First-principles data

CdZn<sub>5</sub>S<sub>6</sub> (space group P3m1, no. 156), at 1.5 GPa by PBE+D3(BJ) => volume per atom 20 Å3/atom
Cu<sub>2</sub>MnSnTe<sub>4</sub> (space group I-42m, no. 121) by RPBE => volume per atom 32 Å3/atom
ScCu<sub>2</sub>GaO<sub>4</sub> (space group P-3m1, no. 164), uniaxial [0001] strain of +1.6% by PBE+U => volume per atom 12 Å3/atom
tin triphosphide (space group R-3m, no. 166) by PET-MAD-S 1.6 (machine-learned potential) => volume per atom 21 Å3/atom; vs lab value: volume 20.65 Å³/atom (diffraction)
La<sub>2</sub>IrIn<sub>8</sub> (space group P4/mmm, no. 123) by r2SCAN => volume per atom 25 Å3/atom; vs lab value: volume 24.79 Å³/atom (293 K, diffraction)
ZnCd<sub>3</sub>Se<sub>4</sub> (space group P-43m, no. 215) by Stillinger-Weber (force field) => volume per atom 26 Å3/atom
NiCu<sub>7</sub>In<sub>4</sub> (space group P-3m1, no. 164) by AM05 => volume per atom 14 Å3/atom
TaCrP<sub>8</sub> (space group C2, no. 5) by PBEsol => volume per atom 16 Å3/atom
NaCl-type silver iodide, -0.8% (001) biaxial strain by PET-OMAD-S+D3(BJ) (machine-learned potential) => volume per atom 25 Å3/atom; vs lab value: unstrained AgI (P6mm): volume 34.45 Å³/atom (diffraction)
defect chalcopyrite mercury thiogallate (space group I-4, no. 82), +0.5% (001) biaxial strain by MACE-MPA-0 (machine-learned potential) => volume per atom 24 Å3/atom; vs lab value: unstrained HgGa2S4 (I-4): volume 22.21 Å³/atom (diffraction)
beta-copper pyrophosphate (space group C2/m, no. 12) by PBE => volume per atom 12 Å3/atom; vs lab value: volume 10.91 Å³/atom (diffraction)
hafnium titanate (space group F-43m, no. 216) by LDA => volume per atom 26 Å3/atom